First-principles data

According to MACE-MPA-0 (machine-learned potential), EuCa2Zn2 (Cmmm) has a formation energy of -0.20 eV/atom. Experiment gives BaSi2 (P-3m1) a volume of 25.20 Å³/atom (diffraction). According to LDA, trigonal barium disilicide (P$\bar{3}$m1) has an average volume per atom of 24.0 A^3/atom. According to r²SCAN, SnGeO$_4$ (I$\bar{4}$m2) ((001) biaxial strain, ε = -0.8%) has an out-of-plane strain normal to (001) of 0.880 %. At the PET-OMat-S (machine-learned potential) level, W$_2$Mo (Fmmm) shows an average volume per atom of 16.0 A^3/atom. At the EAM (force field) level, Co$_4$Ni$_5$PtCu$_2$ (I4/mmm) shows a transverse acoustic velocity v$_T$ in polycrystalline form of 2.566 km s⁻¹ and a θ$_D$ from elastic constants of 380.8 K. At the HSE06 level, LiNbOsPb (F$\bar{4}$3m) (in the unit cell of LiNbOsSn) shows a theoretical electronic band gap of 0.99 eV. According to vdW-DF, RbScSe2 (R-3m) has a formation energy of -1.79 eV/atom. According to r2SCAN+D3(BJ), Sn$_2$TiS$_2$Se$_4$ (P$\bar{3}$m1) ((0001) biaxial strain, ε = +1.5%) has an average volume per atom of 24.4 A^3/atom. According to r²SCAN, stannite Cu2HgGeS4 (I-42m) (+1% biaxial strain in the (110) plane) has an out-of-plane strain normal to (110) of -0.788 %. In experiments on unstrained ZnAl2O4 (Fd-3m), the volume is 9.44 Å³/atom (diffraction). At the mBEEF level, gahnite (zinc aluminate) (-2.25% uniaxial deformation along [110]) shows an average volume per atom of 9.4 A^3/atom. According to HSE06, IrNiCu$_2$Al$_4$ (Pmmm) has a theoretical electronic band gap of 0.00 eV. At the HSE06 level, MoAlO$_4$ (Cmmm) shows a θ$_D$ from elastic constants of 830.2 K.